Simulation summary

- LaPtAs (space group P-6m2), (11-20) surface, 6.5 Å film: N12 work function 3.27 eV
- potassium yttrium oxide KYO2 (space group P6_3/mmc, #194), (11-20) surface, 8.6 Å thick: HSE calculated smallest direct gap 2.989 eV
- LiLuS2 (space group I41/amd), (001) surface, 8.1 Å film: WC (remark: doubtful: it includes the strain energy of another functional's geometry) surface energy 0.66 J/m2
- cubic spinel Cr2CuO4: SOGGA density of states within about 0.4 eV of the Fermi level 0.561 states/eV per atom, spin polarisation near the Fermi level 98.29 %, largest spin moment on one atom 2.591 μB [measured: Cr2CuO4 (Fddd): ordered moment = 2.61 μB (for Cr, 2 K, neutron powder diffraction)]
- barium iridium gallium nitride Ba2IrGaN (space group P4/mmm, #123), Ru_Ir center, substitution level 1/6: vdW-DF3-opt1 density of states within about 0.4 eV of the Fermi level 0.607 states/eV per atom
- InSb3S6 (space group P21/m): rVV10 lattice constant a 11.63 Å, lattice constant b 3.882 Å, lattice constant c 12.11 Å, density 4.294 g/cm³, mean distance to the nearest neighbour 2.625 Å, β of the conventional cell 108.0 °
- AsP (space group R-3m, #166), S_P center, substitution level 1/26: r2SCAN+rVV10 substitution energy 0.90 eV
- cesium copper bromide CsCuBr3 (space group C222_1, #20), neutral V_Cs center (18-fold site), periodic cell with 40 atoms: GGA-PBEsol (remark: doubtful: a missing or small moment may come from starting with too little spin, or none) calculated widest gap near the Fermi level 0.221 eV, calculated gap between filled and empty levels 0.000 eV [measured: undoped CsCuBr3 (orthorhombic, face-sharing octahedral dimers, C2221): band gap = 1.8 eV (powder, 300 K, diffuse reflectance UV-Vis)]
- MgSO4(110) surface (space group I4_1/amd, #141), 9.3 Å thick: GGA-PBEsol ionization potential 7.96 eV
- Ag-Al compound Ag7Al (space group C2/m, #12), neutral V_Ag center (next to 12 Ag), silver-rich, 32 atoms/cell: r2SCAN+D3(BJ) formation energy 1.04 eV
- YScIrZn (space group F-43m), (110) surface, 9.5 Å film: optB86b-vdW density of states within about 0.2 eV of the Fermi level 0.821 states/eV per atom
- Ag-Al compound Ag3Al (space group C2/m, #12): r²SCAN volume 16.6 Å³/atom
- ScPt7 (space group Fm-3m): TM density of states within about 0.4 eV of the Fermi level 0.951 states/eV per atom
- ordered Cd0.2Zn0.8O (space group Imm2, #44), N_O center (next to 2 Cd and 2 Zn), substitution level 1/15: optB88-vdW net spin moment of the cell 1 μB, largest spin moment on one atom 0.658 μB
- Au-Ag-Al compound Au2AgAl (space group P4/mmm, #123): GGA-PBEsol density of states within about 0.4 eV of the Fermi level 0.286 states/eV per atom
- tantalum indium selenide Ta3In2Se6 (space group R32, #155): LDA density of states within about 0.4 eV of the Fermi level 0.329 states/eV per atom
- Ni2Ca2OF11 (space group P1, #1), two solute atoms near each other: r²SCAN net spin moment of the cell 2 μB, largest spin moment on one atom 0.855 μB, interaction energy of the pair (negative for attraction) -0.003 eV
- pyrite-type PbO2 (space group Pa-3, #205): SG4 calculated gap between filled and empty levels 0.000 eV
- HgGeSe(11-20) surface (space group P3m1, #156), 7.9 Å thick: WC ionization potential 4.71 eV
- Ge2Si(100) surface (space group C2, #5), hydrogen-terminated film, 8.3 Å thick: r²SCAN (remark: doubtful: the cell isn't fully relaxed) ionization potential 5.29 eV
- In4N3P (space group P3m1, #156), neutral V_N center (site 2 of 3), periodic cell with 32 atoms: GGA-PBEsol density of states within about 0.4 eV of the Fermi level 0.141 states/eV per atom
- hexagonal delafossite CuScO2, vanadium incorporated on the Cu sublattice, 12.5% V-doped: HSEsol calculated gap between filled and empty levels 0.894 eV, net spin moment of the cell 2 μB, largest spin moment on one atom 1.544 μB
- Ru-Al compound RuAl12 (space group Im-3, #204): GGA-PBEsol volume 16.0 Å³/atom
- platinum niobium sulfide PtNb2S6 (space group C2/m, #12), free-standing 2D crystal, thickness 1 layer: r2SCAN+D3(BJ) (remark: doubtful) work function 5.70 eV